Computed values

## L12 Ni3Fe in Pm-3m
revPBE results
density of states N(E) averaged over approximately E$_F$ ± 0.2 eV: 0.723 states/eV per atom
mean Fermi velocity ⟨v$_F$⟩: 3.054 10⁵ m/s
DOS spin polarization near E$_F$: -57.65 %
maximum local spin moment: 2.884 Bohr magnetons
measured: ordered moment = 2.99 μB (Cu3Au type, for Fe, ordered state)

## trigonal LaTiO$_3$ in P3m1, no. 156, in the LaLuO$_3$ lattice
PBEsol results
density of states N(E) averaged over approximately E$_F$ ± 0.2 eV: 0.734 states/eV per atom
DOS spin polarization near E$_F$: 91.92 %
maximum local spin moment: 0.766 Bohr magnetons
measured: unstrained LaTiO3 (orthorhombically distorted perovskite, Pnma): ordered moment = 0.46 μB (for Ti, neutron scattering)

## cubic PbTaO$_3$ in Pm$\bar{3}$m, no. 221, 20 GPa
optB88-vdW results
density of states N(E) averaged over approximately E$_F$ ± 0.2 eV: 0.398 states/eV per atom

## rhombohedral ordered BeIr$_2$Ga$_{0.5}$Al$_{0.5}$ in R$\bar{3}$m, no. 166
r2SCAN results
density of states N(E) averaged over approximately E$_F$ ± 0.2 eV: 0.221 states/eV per atom

## monoclinic ordered NiGe$_{0.5}$Si$_{0.5}$ in P2$_1$/m, no. 11
LAK results
density of states N(E) averaged over approximately E$_F$ ± 0.2 eV: 0.247 states/eV per atom

## cubic TiTa$_2$ in Fd$\bar{3}$m, no. 227, in the HfTa$_2$ lattice
PBEsol results
density of states N(E) averaged over approximately E$_F$ ± 0.2 eV: 1.944 states/eV per atom
DOS spin polarization near E$_F$: -34.06 %
maximum local spin moment: 0.554 Bohr magnetons

## tetragonal KLaIrO$_4$ in I4mm, no. 107
BLYP results
density of states N(E) averaged over approximately E$_F$ ± 0.2 eV: 0.551 states/eV per atom

## tetragonal AlAg in P4/nmm, no. 129
PBE results
density of states N(E) averaged over approximately E$_F$ ± 0.2 eV: 0.254 states/eV per atom
mean Fermi velocity ⟨v$_F$⟩: 9.936 10⁵ m/s

## fluorite-type Al$_2$Cu, initially in the Fm-3m phase
AM05 results
density of states N(E) averaged over approximately E$_F$ ± 0.2 eV: 0.278 states/eV per atom
mean Fermi velocity ⟨v$_F$⟩: 11.47 10⁵ m/s

## orthorhombic PtPdSnSi in Pmc2$_1$, no. 26, in the PtPdGeSi lattice
LAK results
density of states N(E) averaged over approximately E$_F$ ± 0.2 eV: 0.184 states/eV per atom

## Pb4Sb2O in I4/mmm
PBE results
remark: doubtful
density of states N(E) averaged over approximately E$_F$ ± 0.2 eV: 0.135 states/eV per atom

## B27 FeB, NSP calculation
PBE results
density of states N(E) averaged over approximately E$_F$ ± 0.2 eV: 1.307 states/eV per atom
ΔE relative to the FM-initialized calculation: 125.7 meV per Fe atom

## hexagonal ordered W$_{0.5}$Mo$_{0.5}$N in P6$_3$/mmc, no. 194, (0001) in-plane biaxial strain of +3%
rSCAN results
density of states N(E) averaged over approximately E$_F$ ± 0.2 eV: 0.371 states/eV per atom

## PdPtAsI, 2D sheet, in-plane ε$_{xx}$ = ε$_{yy}$ = -1%
PBEsol results
density of states N(E) averaged over approximately E$_F$ ± 0.2 eV: 0.432 states/eV per atom
strain energy: 2.600 meV atom⁻¹
average in-plane stress σ$_{2D}$ (+ tensile, − compressive): -1.181 N/m

## cubic Ca$_3$Pb in Pm$\bar{3}$m, no. 221, +1.6% [001] uniaxial strain
PBE results
remark: doubtful
density of states N(E) averaged over approximately E$_F$ ± 0.2 eV: 0.307 states/eV per atom

## cubic Li$_2$TlPb in Fm$\bar{3}$m, no. 225, in the Li$_2$CdPb lattice
PBEsol results
remark: doubtful
density of states N(E) averaged over approximately E$_F$ ± 0.2 eV: 0.372 states/eV per atom
mean Fermi velocity ⟨v$_F$⟩: 11.52 10⁵ m/s

## cubic PtSn in Pm$\bar{3}$m, no. 221
r2SCAN results
density of states N(E) averaged over approximately E$_F$ ± 0.2 eV: 0.503 states/eV per atom
mean Fermi velocity ⟨v$_F$⟩: 7.510 10⁵ m/s
C$_{11}$: 146.2 GPa
C$_{12}$: 135.5 GPa
C$_{44}$: -8.20 GPa

## InGaSbAs3 in P3m1
PBE+D3 results
density of states N(E) averaged over approximately E$_F$ ± 0.2 eV: 0.172 states/eV per atom

## NbHfSTe3 in P3m1, trigonal
LAK results
density of states N(E) averaged over approximately E$_F$ ± 0.2 eV: 0.494 states/eV per atom

## tetragonal CoAl$_6$ in I4/mmm, no. 139
LDA results
density of states N(E) averaged over approximately E$_F$ ± 0.2 eV: 0.432 states/eV per atom

## monoclinic CoAgCu$_4$ in Pm, no. 6
PBE results
density of states N(E) averaged over approximately E$_F$ ± 0.2 eV: 0.576 states/eV per atom
DOS spin polarization near E$_F$: -49.16 %
maximum local spin moment: 1.428 Bohr magnetons

## Heusler Ni$_2$MnSn
revPBE results
density of states N(E) averaged over approximately E$_F$ ± 0.2 eV: 0.604 states/eV per atom
mean Fermi velocity ⟨v$_F$⟩: 4.717 10⁵ m/s
DOS spin polarization near E$_F$: -25.38 %
maximum local spin moment: 3.664 Bohr magnetons

## PtRuGeSi in Pm, on the lattice of PtNiGeSi
PBE results
density of states N(E) averaged over approximately E$_F$ ± 0.2 eV: 0.584 states/eV per atom

## tetragonal Ba$_2$FeTaO$_6$ in P4/mmm, no. 123, in the Ba$_2$ScTaO$_6$ lattice
PBEsol results
density of states N(E) averaged over approximately E$_F$ ± 0.2 eV: 0.244 states/eV per atom
DOS spin polarization near E$_F$: -50.44 %
maximum local spin moment: 3.560 Bohr magnetons

## Nb2V2CN3 in Imm2, +1.5% uniaxial strain along [001]
PBE results
density of states N(E) averaged over approximately E$_F$ ± 0.2 eV: 0.501 states/eV per atom

## SnAl2 in Immm, +1.6% biaxial strain in the (010) plane
PBEsol+D3(BJ) results
density of states N(E) averaged over approximately E$_F$ ± 0.2 eV: 0.470 states/eV per atom
mean Fermi velocity ⟨v$_F$⟩: 13.66 10⁵ m/s

## tetragonal Ta$_2$Co in I4/mcm, no. 140
PBEsol results
density of states N(E) averaged over approximately E$_F$ ± 0.2 eV: 0.821 states/eV per atom
direction-averaged ω$_p$: 3.736 eV
unscreened plasma energy in the basal plane: 3.766 eV
c-axis unscreened plasma energy: 3.676 eV
bulk resistivity × MFP, directional mean: 12.45 10⁻¹⁶ Ω m²
ρλ perpendicular to the c-axis: 12.46 10⁻¹⁶ Ω m²

## NbWTe4 in P-6m2, hexagonal
r2SCAN+rVV10 results
density of states N(E) averaged over approximately E$_F$ ± 0.2 eV: 0.525 states/eV per atom

## Co2PdNi in Pmmm
PBEsol results
density of states N(E) averaged over approximately E$_F$ ± 0.2 eV: 1.215 states/eV per atom
mean Fermi velocity ⟨v$_F$⟩: 2.638 10⁵ m/s
DOS spin polarization near E$_F$: -76.65 %
maximum local spin moment: 1.880 Bohr magnetons

## hexagonal WReSe$_4$ in P$\bar{6}$m2, no. 187, 1 GPa
PBE+D3(BJ) results
density of states N(E) averaged over approximately E$_F$ ± 0.2 eV: 0.545 states/eV per atom
maximum local spin moment: 0.000 Bohr magnetons

## hexagonal NbN in P$\bar{6}$2m, no. 189
PBEsol results
density of states N(E) averaged over approximately E$_F$ ± 0.2 eV: 0.143 states/eV per atom

## hexagonal AgCu$_2$Sn in P$\bar{6}$m2, no. 187, (0001) in-plane biaxial strain of -1.6%
r2SCAN results
density of states N(E) averaged over approximately E$_F$ ± 0.2 eV: 0.406 states/eV per atom
mean Fermi velocity ⟨v$_F$⟩: 9.978 10⁵ m/s
strain energy: 4.516 meV atom⁻¹
⟨σ$_∥$⟩ (tension positive): -2.448 GPa